{"formula": "SrRh2P2", "sg": "I4/mmm", "xc": "r²SCAN", "density of states within about 0.2 eV of the Fermi level [states/eV per atom]": 0.566}
{"formula": "WAlN2", "sg": "P3m1", "xc": "LDA", "density of states within about 0.2 eV of the Fermi level [states/eV per atom]": 0.670, "mean Fermi velocity [10⁵ m/s]": 2.443}
{"formula": "W-Nb compound W3Nb", "sg": "No. 221", "xc": "LDA", "density of states within about 0.2 eV of the Fermi level [states/eV per atom]": 1.450, "mean Fermi velocity [10⁵ m/s]": 3.468}
{"formula": "silicon-II", "xc": "r²SCAN", "density of states within about 0.2 eV of the Fermi level [states/eV per atom]": 0.329, "mean Fermi velocity [10⁵ m/s]": 13.14, "energy relative to the lonsdaleite structure [meV/atom]": 422.7}
{"formula": "Cu3Au-type NbIr3", "xc": "r²SCAN", "density of states within about 0.2 eV of the Fermi level [states/eV per atom]": 0.353, "mean Fermi velocity [10⁵ m/s]": 6.445}
{"formula": "vacancy-ordered double perovskite cesium hexachlorotungstate(IV)", "xc": "LDA", "density of states within about 0.2 eV of the Fermi level [states/eV per atom]": 1.089}
{"formula": "WMo", "sg": "P21/m", "xc": "r²SCAN", "density of states within about 0.2 eV of the Fermi level [states/eV per atom]": 0.461, "mean Fermi velocity [10⁵ m/s]": 7.865, "Drude plasma energy (mean over directions) [eV]": 7.896}
{"formula": "Ti-Al-Ru compound TiAl2Ru3", "sg": "No. 123", "xc": "PBE", "density of states within about 0.2 eV of the Fermi level [states/eV per atom]": 0.662}
{"formula": "rock-salt tin arsenide", "case": "-1% strain applied along the [001] axis", "xc": "LDA", "density of states within about 0.2 eV of the Fermi level [states/eV per atom]": 0.307, "mean Fermi velocity [10⁵ m/s]": 15.27}
{"formula": "HfNbC2", "sg": "P-6m2", "xc": "PBEsol+SOC", "density of states within about 0.2 eV of the Fermi level [states/eV per atom]": 0.688, "mean Fermi velocity [10⁵ m/s]": 3.074}
{"formula": "ordered Zr0.5Ti0.5N", "sg": "No. 187", "case": "in the ZrMoN2 lattice", "xc": "r²SCAN", "density of states within about 0.2 eV of the Fermi level [states/eV per atom]": 0.440, "mean Fermi velocity [10⁵ m/s]": 3.741, "Drude plasma energy (mean over directions) [eV]": 4.525, "Drude plasma energy (in the basal plane) [eV]": 3.903, "Drude plasma energy (along c) [eV]": 5.564, "resistivity times mean free path, ρλ (mean over directions) [10⁻¹⁶ Ω m²]": 11.14}
{"formula": "ZrNi2Ga", "sg": "Fm-3m", "case": "on the lattice of TiNi2Ga", "xc": "PBEsol", "density of states within about 0.2 eV of the Fermi level [states/eV per atom]": 0.739, "mean Fermi velocity [10⁵ m/s]": 3.395, "shear modulus (Hill average) [GPa]": 44.32, "Young's modulus (Hill average) [GPa]": 126.2, "elastic constant C11 [GPa]": 336.2, "elastic constant C12 [GPa]": 245.4}
{"formula": "Y-Ga compound YGa2", "sg": "No. 191", "case": "+3.6% (0001) biaxial strain", "xc": "PBE", "density of states within about 0.2 eV of the Fermi level [states/eV per atom]": 0.439, "mean Fermi velocity [10⁵ m/s]": 6.321}
{"formula": "AuCu3-type ScIn3", "sg": "No. 221", "xc": "PBEsol", "density of states within about 0.2 eV of the Fermi level [states/eV per atom]": 0.479, "shear modulus (Hill average) [GPa]": 26.50, "Young's modulus (Hill average) [GPa]": 70.09, "elastic constant C11 [GPa]": 102.0, "elastic constant C12 [GPa]": 47.70, "elastic constant C44 [GPa]": 26.09}
{"formula": "body-centered cubic tungsten", "xc": "PBE", "density of states within about 0.2 eV of the Fermi level [states/eV per atom]": 0.446, "mean Fermi velocity [10⁵ m/s]": 8.024, "shear modulus (Hill average) [GPa]": 149.7, "Young's modulus (Hill average) [GPa]": 386.5, "elastic constant C11 [GPa]": 517.3, "elastic constant C12 [GPa]": 204.4, "measured": "shear modulus 161 GPa (polycrystal, 293 K), Young's modulus 410 GPa (bcc), C11 523 GPa (cubic, single crystal, 298 K, adiabatic), C12 204.4 GPa (single crystal, 300 K)"}
{"formula": "Ru2Ir", "sg": "P-3m1", "xc": "PBEsol", "density of states within about 0.2 eV of the Fermi level [states/eV per atom]": 0.920, "mean Fermi velocity [10⁵ m/s]": 6.023, "shear modulus (Hill average) [GPa]": 239.6, "Young's modulus (Hill average) [GPa]": 588.1, "elastic constant C11 [GPa]": 716.3, "elastic constant C12 [GPa]": 204.4}
{"formula": "hexagonal tantalum diboride", "case": "-2% (11-20) biaxial strain", "xc": "PBE", "density of states within about 0.2 eV of the Fermi level [states/eV per atom]": 0.324, "mean Fermi velocity [10⁵ m/s]": 8.859, "energy relative to the unstrained cell [meV/atom]": 14.75, "mean in-plane stress, positive in tension [GPa]": -13.57}
{"formula": "vanadium niobium nitride (VNbN2)", "sg": "No. 187", "case": "in the HfNbN2 lattice", "xc": "r²SCAN", "density of states within about 0.2 eV of the Fermi level [states/eV per atom]": 0.344, "mean Fermi velocity [10⁵ m/s]": 2.797, "Drude plasma energy (mean over directions) [eV]": 2.628, "Drude plasma energy (in the basal plane) [eV]": 2.530, "Drude plasma energy (along c) [eV]": 2.813, "resistivity times mean free path, ρλ (mean over directions) [10⁻¹⁶ Ω m²]": 22.25}
{"formula": "In", "sg": "I4/mmm", "case": "+2.4% uniaxial strain along [100], other dimensions held", "xc": "PBE+D3", "density of states within about 0.2 eV of the Fermi level [states/eV per atom]": 0.462, "mean Fermi velocity [10⁵ m/s]": 14.38, "Drude plasma energy (mean over directions) [eV]": 10.20, "resistivity times mean free path, ρλ (mean over directions) [10⁻¹⁶ Ω m²]": 7.319, "uniaxial stress, positive in tension [GPa]": 0.984, "measured": "unstrained In (I4/mmm): plasma energy 10.9 eV (unrestricted Drude plus two-Lorentz fit)"}
{"formula": "Cu-Mo-Ru compound Cu2MoRu", "sg": "No. 123", "xc": "PBE", "density of states within about 0.2 eV of the Fermi level [states/eV per atom]": 0.775, "mean Fermi velocity [10⁵ m/s]": 3.423}
{"formula": "fcc calcium", "sg": "No. 225", "case": "(001) plane strained biaxially by -4.5%, remaining dimensions unchanged", "xc": "r²SCAN", "density of states within about 0.2 eV of the Fermi level [states/eV per atom]": 1.149, "mean Fermi velocity [10⁵ m/s]": 4.108, "Drude plasma energy (mean over directions) [eV]": 4.351, "Drude plasma energy (in the basal plane) [eV]": 4.379, "Drude plasma energy (along c) [eV]": 4.295, "resistivity times mean free path, ρλ (mean over directions) [10⁻¹⁶ Ω m²]": 12.92}
{"formula": "strontium rhodium germanide (SrRh2Ge2)", "sg": "No. 139", "xc": "r²SCAN+rVV10", "density of states within about 0.2 eV of the Fermi level [states/eV per atom]": 0.274}
{"formula": "WC-type vanadium nitride", "sg": "No. 187", "xc": "PBE", "density of states within about 0.2 eV of the Fermi level [states/eV per atom]": 0.157, "mean Fermi velocity [10⁵ m/s]": 2.420, "shear modulus (Hill average) [GPa]": 257.8, "Young's modulus (Hill average) [GPa]": 614.7, "elastic constant C11 [GPa]": 618.9, "elastic constant C12 [GPa]": 190.7, "measured": "VN (Fm-3m): shear modulus 159 GPa (isotropic average); VN (NaCl type, Fm-3m): Young's modulus 357 GPa"}
{"formula": "Ba-Li compound BaLi", "sg": "No. 221", "xc": "BLYP", "density of states within about 0.2 eV of the Fermi level [states/eV per atom]": 1.180, "mean Fermi velocity [10⁵ m/s]": 4.503, "Drude plasma energy (mean over directions) [eV]": 4.158, "resistivity times mean free path, ρλ (mean over directions) [10⁻¹⁶ Ω m²]": 13.43}
{"formula": "ordered Sn0.5Ge0.5", "sg": "No. 216", "case": "+3% (001) biaxial strain", "xc": "SCAN", "density of states within about 0.2 eV of the Fermi level [states/eV per atom]": 0.056}
{"formula": "hcp cadmium", "xc": "PBEsol", "density of states within about 0.2 eV of the Fermi level [states/eV per atom]": 0.220, "mean Fermi velocity [10⁵ m/s]": 14.26, "Drude plasma energy (mean over directions) [eV]": 8.041, "Drude plasma energy (in the basal plane) [eV]": 7.837, "Drude plasma energy (along c) [eV]": 8.435, "resistivity times mean free path, ρλ (mean over directions) [10⁻¹⁶ Ω m²]": 11.95}
{"formula": "shandite-type Ni3Sn2S2", "sg": "No. 166", "xc": "r²SCAN", "density of states within about 0.2 eV of the Fermi level [states/eV per atom]": 0.438}
{"formula": "fluorite-type PtGa2", "sg": "Fm-3m", "case": "-2% biaxial strain in the (110) plane", "xc": "PBEsol", "density of states within about 0.2 eV of the Fermi level [states/eV per atom]": 0.374, "mean Fermi velocity [10⁵ m/s]": 10.56, "Drude plasma energy (mean over directions) [eV]": 8.323, "resistivity times mean free path, ρλ (mean over directions) [10⁻¹⁶ Ω m²]": 8.024, "mean in-plane stress, positive in tension [GPa]": -3.075}
{"formula": "barium iridium phosphide (BaIr2P2)", "sg": "No. 139", "xc": "PBEsol", "density of states within about 0.2 eV of the Fermi level [states/eV per atom]": 0.517, "shear modulus (Hill average) [GPa]": 56.00, "Young's modulus (Hill average) [GPa]": 143.7, "elastic constant C11 [GPa]": 248.2, "elastic constant C12 [GPa]": 113.6, "elastic constant C13 [GPa]": 55.75}
{"formula": "titanium trialuminide (TiAl3)", "sg": "No. 139", "case": "in the VAl3 lattice", "xc": "PBE", "density of states within about 0.2 eV of the Fermi level [states/eV per atom]": 0.433, "mean Fermi velocity [10⁵ m/s]": 4.570}
{"formula": "infinite-layer CaCuO2", "case": "(100) plane strained biaxially by +2%, remaining dimensions unchanged", "xc": "PBE", "density of states within about 0.2 eV of the Fermi level [states/eV per atom]": 0.180, "mean Fermi velocity [10⁵ m/s]": 6.599, "energy relative to the unstrained cell [meV/atom]": 7.725, "mean in-plane stress, positive in tension [GPa]": 4.760}
{"formula": "rock-salt ScSe", "sg": "Fm-3m", "xc": "PBE", "density of states within about 0.2 eV of the Fermi level [states/eV per atom]": 0.631, "mean Fermi velocity [10⁵ m/s]": 6.380}